{"compound": "YGa3(0001) slab", "space_group": "P63/mmc, no. 194", "system": "t_film = 6.8 Å", "method": "PBE", "theoretical band gap [eV]": 0.00}
{"compound": "Co3Si", "space_group": "P63/mmc, no. 194", "system": "Fe_Co center, 1/18 substitution", "method": "AM05", "density of states within about 0.4 eV of the Fermi level [states/eV per atom]": 1.338, "spin polarisation near the Fermi level [%]": -4.36, "net spin moment of the cell [μB]": 2.927, "largest spin moment on one atom [μB]": 1.801}
{"compound": "Co2GeSi", "space_group": "P21", "system": "(001) surface, 13.7 Å film", "method": "PBEsol", "work function [eV]": 4.55}
{"compound": "NbOI2", "space_group": "C2", "system": "sheet, 3 layers", "method": "PBE+D3(BJ)", "ionization potential [eV]": 5.20}
{"compound": "MoCu2Al(110) slab", "space_group": "P4/mmm, no. 123", "system": "t_film = 3.9 Å", "method": "PBE", "density of states within about 0.2 eV of the Fermi level [states/eV per atom]": 0.617}
{"compound": "spinel CoRh2O4", "method": "LDA", "largest spin moment on one atom [μB]": 2.262, "experiment": "ordered moment 3.11 μB (for Co, at 4 K, by neutron diffraction, on a powder)"}
{"compound": "GeTiO4", "space_group": "P312, no. 149", "method": "PBEsol", "energy of formation [eV per atom]": -2.36}
{"compound": "Pb2Cd2Se3S", "space_group": "I4/mmm, no. 139", "method": "MACE-MPA-0 (machine-learned potential)", "shear modulus (Hill average) [GPa]": 23.69, "Young's modulus (Hill average) [GPa]": 61.18, "highest zone-centre vibration of the computed cell [cm⁻¹]": 151.5, "Poisson's ratio (Hill average)": 0.291, "longitudinal speed of sound in a polycrystal [km/s]": 3.350, "transverse speed of sound in a polycrystal [km/s]": 1.818}